DFT results

formula; space group; case; experimental value; functional; remark; result
O₂Sr; Pnma; biaxial ε_∥ = +1.5%, (010) plane; -; HLE17; doubtful: the k-points may have missed a band edge, or a crossing of bands; effective mass of electrons 1.39 mₑ
C₄Nb₄Ti; I4/m; -; -; HSE03; -; near-Fermi-level density of states (DOS, window half-width ≈ 0.2 eV) 0.385 states/eV per atom
Cs₂F₆Fe; P3̄m1; ferromagnetic order; -; hybrid DFT (HSE06); -; net spin moment 0.4 Bohr magnetons per atom
InLu₃O₆; R3̄; -; -; DFT (r2SCAN); -; mean atomic volume 14 A^3/atom
Ca2CoWO6; P21/c; spins ferromagnetic; Ca2CoWO6 (P21/c): a = 5.425 Å (powder diffraction, on the paper's own axes); DFT (r2SCAN); -; "a 5.402 angstrom; b lattice parameter 5.581 angstrom; unit-cell edge length c 9.388 angstrom; mass per unit volume 5.983 g/cm³; avg. NN distance r_NN 2.023 angstrom; ∠(a, c) of the conventional cell 124.8 °"
CO₂; C222₁; -; -; DFT (r2SCAN); doubtful; directionally averaged hole effective mass (harmonic mean) 2.290 mₑ
Sb₂TaTi₅; P4̄m2; [001] axis strained by +2%, remaining dimensions unchanged; -; DFT-PBEsol; -; "strain-induced change in total energy 4.595 meV/atom; uniaxial stress (+ tensile, − compressive) 4.443 GPa"
CeIr₃; R3̄m; uniaxial strain ε = -1.6% along [112̄0]; -; BEEF-vdW; -; "near-Fermi-level density of states (DOS, window half-width ≈ 0.4 eV) 1.885 states/eV per atom; strain-induced change in total energy 2.973 meV/atom; uniaxial stress (+ tensile, − compressive) -3.081 GPa"
As₂B₃In₃N₄; Amm2; in the Ga₃B₃N₄As₂ lattice; -; rev-vdW-DF2; -; "refractive index at 193 nm 1.716; Im(ñ) at 193 nm 2.095"
Heusler TiRu2Ga; Fm-3m; -; -; r²SCAN-L; -; mean atomic volume 14 A^3/atom
PbSe₅Sn₄; C2/m; biaxial ε_∥ = +1.2%, (001) plane; -; DFT (r2SCAN); -; "strain-induced change in total energy 2.424 meV/atom; mean in-plane stress (negative in compression) 1.181 GPa"
AlRu₃U₂; P6₃/mmc; -; -; DFT-PBEsol; doubtful: the cell is unstable against strain in DFT; "elastic stiffness coefficient c11 292.9 GPa; elastic stiffness coefficient c12 114.9 GPa; elastic stiffness coefficient c13 190.4 GPa; elastic stiffness coefficient c33 313.9 GPa; elastic stiffness coefficient c44 -65.10 GPa"
BaFGaO₄Pb₂; I4/mcm; -; -; SevenNet-l3i5+D3(BJ) (machine-learned potential); -; mean atomic volume 16 A^3/atom
C7H3F2Sb; P21/m; -; -; PBEsol+D3(BJ); -; mean atomic volume 12 A^3/atom
Pb₅Se₆Zn; C2/m; uniaxial strain ε = +3% along [001]; -; PET-OMAD-S (machine-learned potential); -; mean atomic volume 27 A^3/atom
Br₄CdV; C2/m; magnetic ordering: UUD; -; HSE06+D3(BJ); -; net spin moment 0.2 Bohr magnetons per atom
GaN; P4₂/mnm; -; GaN (wurtzite, P63mc): hole mass 0.8 m_e (approximate); mTASK; -; directionally averaged hole effective mass (harmonic mean) 0.585 mₑ
NbTa₅; P3̄m1; -; -; DFT-PBEsol; -; mean atomic volume 18 A^3/atom
Zr2HfS2Se4; P3m1; +0.75% biaxial strain in the (0001) plane; -; PBEsol0; -; calculated E_gap 1.7 eV
ordered Sn₀.₅Ge₀.₅S₀.₅Se₀.₅; Pm; -; -; rev-vdW-DF2; -; mean atomic volume 24 A^3/atom
Cr₂CuSe₄; Fd3̄m; uniaxial strain ε = -2.25% along [111]; unstrained Cr2CuSe4 (Fd-3m): ordered moment 2.64 μB (single crystal, for Cr, polarized neutron diffraction); hybrid DFT (HSE06); -; highest spin magnetic moment among all atomic sites 3.157 Bohr magnetons
CrHf₆Sn₂; P6̄2m; biaxial ε_∥ = +3.6%, (101̄0) plane; -; r²SCAN+rVV10; -; "power reflection coefficient at 589 nm 49.33 %; refractive index at 589 nm 3.304; Im(ñ) at 589 nm 2.749; refractive index at 193 nm 1.675; Im(ñ) at 193 nm 2.143"
ordered Cd₀.₅Mg₀.₅S; I4̄2d; in the PbMgS₂ lattice; -; WC; -; directionally averaged hole effective mass (harmonic mean) 0.469 mₑ
Br₆C₆; P2₁/c; biaxial ε_∥ = +1.5%, (100) plane; -; r²SCAN+D3(BJ)-ATM+SOC; -; directionally averaged hole effective mass (harmonic mean) 2.344 mₑ
matlockite-type BaClF; P4/nmm; -; -; r²SCAN+D4; -; calculated minimum direct band gap 5.910 eV
C2N2S3; Pnma; on the lattice of C2N2Se3; -; DD-RSH-CAM; -; calculated minimum direct band gap 5.571 eV
Al₂Sn₄Sr₃; C2/m; -; -; HISS; -; mean atomic volume 30 A^3/atom
ordered HfTaS₂.₅Se₁.₅; P3m1; at 6 GPa; -; r²SCAN+D3(BJ); -; volume change -10.37 %
Pb3SnSe4; R-3m; -; -; hybrid DFT (HSE06); -; calculated E_gap 0.5 eV
D019 Co₃W; -; -; -; hybrid DFT (HSE06); -; "near-Fermi-level density of states (DOS, window half-width ≈ 0.2 eV) 0.236 states/eV per atom; spin polarization around the Fermi energy -15.56 %; highest spin magnetic moment among all atomic sites 1.172 Bohr magnetons"
BaGa₂PbZn; Imm2; -; -; PET-OMAD-S (machine-learned potential); -; mean atomic volume 24 A^3/atom
HfPtGe; Pnma; +1% biaxial strain in the (010) plane; -; HSE12s; -; mean atomic volume 17 A^3/atom